Simulation summary

formula & space group & functional & volume [Å³ per atom] & experimental value \\
\hline
AcInN2 & P63/mmc & r2SCAN meta-GGA & 16.0 & - \\
orthorhombic HgSO₄ (mercury(II) sulfate) & No. 31 & r2SCAN meta-GGA & 12.8 & volume 12.59 Å³/atom (diffraction) \\
breithauptite (NiSb) & P63/mmc & r2SCAN meta-GGA & 17.1 & volume 17.28 Å³/atom (diffraction) \\
monoclinic GeBr·H₂O & No. 8 & r²SCAN+rVV10 & 17.7 & - \\
tetragonal UFe₂B₂ & No. 139 & r2SCAN meta-GGA & 11.0 & - \\
ZrGeTe & P4/nmm & r²SCAN+rVV10 & 22.6 & volume 21.42 Å³/atom (diffraction) \\
tetragonal LuBiSe & No. 129 & r²SCAN+rVV10 & 25.7 & - \\
trigonal SrSnS₂ & No. 144 & r²SCAN+rVV10 & 26.6 & - \\
monoclinic Hg₃RhSe₂F₅ & No. 8 & r²SCAN+D4 & 20.3 & - \\
trigonal Si₃P₂ & No. 156 & r2SCAN meta-GGA & 21.2 & - \\
orthorhombic Ti₂O₃ (dititanium trioxide) & No. 71 & r²SCAN+rVV10 & 10.4 & Ti2O3 (R-3c): volume 10.53 Å³/atom (diffraction) \\
monoclinic HgZn₃O₄ & No. 5 & r²SCAN+rVV10 & 12.8 & - \\